Computed values

AlBN$_{2}$ (space group R3m, #160), at 20 GPa
functional: DFT-PBEsol
lowest optical phonon frequency at Γ (imaginary shown as negative): 135.7 cm⁻¹
κ$_{l}$,avg (300 K): 108.7 W/mK
300 K lattice thermal conductivity (LTC) transverse to the c axis: 128.4 W/mK
average κ$_{L}$ at 300 K (isotopically pure): 112.0 W/mK

LaZnCd (space group P6$_{3}$/mmc, #194)
functional: DFT-PBEsol
calculated band gap E$_{g}$: 0.0 eV

Rb$_{2}$TiCl$_{4}$Br$_{2}$ (space group I4/mmm, #139)
functional: hybrid DFT (HSE06)
remark: without LO-TO splitting
highest Γ-point phonon frequency: 338 cm⁻¹

Hf$_{2}$GaN (space group R3m, #160), at 2.5 GPa
functional: DFT (r2SCAN)
volume: 15 Å³ per atom

NiAlP (space group F$\bar{4}$3m, #216)
functional: DFT (r2SCAN)
formation energy from the elements: -0.6 eV atom⁻¹

Al3PAsSb (space group C2221)
functional: DFT-PBEsol
compression modulus: 69 GPa

lithium zinc phosphate (space group I$\bar{4}$, #82), -0.5% uniaxial strain along [100]
functional: hybrid DFT (HSE06)
calculated E$_{g}$ (direct): 7.160 eV

nitrogen (space group C2/c, #15), +1% uniaxial strain along [001]
functional: rev-vdW-DF2
remark: doubtful
volume: 21 Å³ per atom

Mg$_{3}$SSe$_{2}$ (space group Immm, #71)
functional: hybrid DFT (HSE06)
calculated E$_{g}$ (direct): 2.901 eV

YNi$_{2}$Al (space group P4/mmm, #123)
functional: DFT (r2SCAN)
volumetric mass density: 6.378 g cm⁻³
mean nearest-neighbour (NN) spacing: 2.617 Å
a-axis length: 3.051 Å
c: 6.523 Å
⟨d⟩ from the Y site to its 14 NNs: 3.006 Å

LiAsCO (space group Cmcm, #63)
functional: rVV10
volume: 18 Å³ per atom

Hf$_{3}$TaC (space group Pm$\bar{3}$m, #221)
functional: HISS
average DOS within approximately ±0.2 eV of the Fermi level: 0.924 states/eV per atom
G$_{Hill}$: 87.47 GPa
Young's modulus (Voigt–Reuss–Hill average): 223.5 GPa
second-order elastic constant C$_{11}$: 277.5 GPa
second-order elastic constant C$_{12}$: 112.2 GPa
second-order elastic constant C$_{44}$: 90.83 GPa

Nb$_{4}$Co$_{3}$Ir (space group I4/mmm, #139), -4.5% uniaxial strain along [110]
functional: DFT (r2SCAN)
average DOS within approximately ±0.2 eV of the Fermi level: 0.929 states/eV per atom
total energy per atom referenced to zero strain: 7.333 meV atom⁻¹
σ (uniaxial, tension positive): -3.261 GPa

beryllia (space group P4$_{2}$/mnm, #136), +1% uniaxial strain along [110]
functional: MS0
volume: 7 Å³ per atom
experiment: unstrained BeO (P42/mnm): volume = 6.97 Å³/atom (diffraction)

TiSiC2 (space group P-4m2)
functional: r²SCANh
calculated E$_{g}$ (direct): 1.503 eV

magnesium metasilicate (space group R3c, #161)
functional: DFT (r2SCAN)
remark: without LO-TO splitting
highest Γ-point phonon frequency: 859 cm⁻¹
experiment: MgSiO3 (R-3): highest zone-centre phonon = 802 cm⁻¹ (powder, 293 K, Raman spectroscopy)

NiAs-type titanium(II) sulfide, -2.4% biaxial strain in the (10-10) plane, other dimensions held
functional: HISS
lowest optical phonon frequency at Γ (imaginary shown as negative): 287.8 cm⁻¹

magnesium silicide (space group Fm$\bar{3}$m, #225)
functional: DFT (r2SCAN)
formation energy from the elements: -0.2 eV atom⁻¹
experiment: formation enthalpy = -67 kJ/mol

Pd$_{5}$AlGe (space group P4/mmm, #123)
functional: DFT (r2SCAN)
volume: 15 Å³ per atom

Ge4Se3S (space group Cm)
functional: DFT (r2SCAN)
direction-averaged hole mass m$_{h}$ (harmonic mean): 1.837 m0
G$_{Hill}$: 7.04 GPa
Young's modulus (Voigt–Reuss–Hill average): 18.24 GPa
Poisson's ratio (Hill): 0.295
longitudinal sound speed in the polycrystalline material: 2.442 km s⁻¹

RbCa$_{2}$O$_{6}$At (space group R$\bar{3}$, #148), on the lattice of RbSr2O6At
functional: HISS+SOC
calculated band gap E$_{g}$: 3.8 eV

AsH (space group Cm)
functional: MACE-MPA-0+D3(BJ) (machine-learned potential)
volume: 17 Å³ per atom

AgCoPd$_{2}$As$_{2}$ (space group P$\bar{4}$m2, #115)
functional: DFT-PBEsol
average DOS within approximately ±0.2 eV of the Fermi level: 0.679 states/eV per atom
spin polarisation of the electronic states near the Fermi level: 3.39 %
largest on-site spin moment: 0.919 μ_B

ordered Sn$_{0.2}$Ge$_{0.8}$S$_{0.4}$Se$_{0.6}$ (space group R3m, #160)
functional: DFT (r2SCAN)
remark: doubtful: it relaxed to a cell whose proportions differ from the given one's by over 8%
electron band mass: 0.24 m0

CaSb2ZrO6 (space group R3)
functional: DFT-PBEsol
formation energy from the elements: -2.3 eV atom⁻¹

CoAl$_{2}$ (space group Fm$\bar{3}$m, #225)
functional: optB88-vdW
formation energy from the elements: -0.4 eV atom⁻¹

ordered Al$_{0.25}$Ga$_{0.75}$Se$_{2}$ (space group P1, #1)
functional: rVV10
electron band mass: 0.28 m0

Nb$_{5}$Fe (space group P4/mmm, #123)
functional: r²SCAN+SOC
average DOS within approximately ±0.2 eV of the Fermi level: 1.014 states/eV per atom
largest on-site spin moment: 2.087 μ_B
maximum magnitude of the site-projected orbital moment: 0.042 μ_B

Zr$_{2}$As$_{2}$S (space group I4/mmm, #139)
functional: DFT (r2SCAN)
calculated band gap E$_{g}$: 0.0 eV

cubic Cs₂KRhH₆ (space group #225)
functional: r²SCAN+rVV10
electron band mass: 0.81 m0

ordered In$_{0.2}$Al$_{0.8}$Sb (space group I$\bar{4}$m2, #119), -1.6% biaxial strain in the (001) plane
functional: DFT (r2SCAN)
total energy per atom referenced to zero strain: 4.173 meV atom⁻¹
avg. in-plane stress (+ = tension): -1.394 GPa

SrPt$_{2}$SiAl (space group I$\bar{4}$m2, #119)
functional: HSE03
remark: without LO-TO splitting
highest Γ-point phonon frequency: 306 cm⁻¹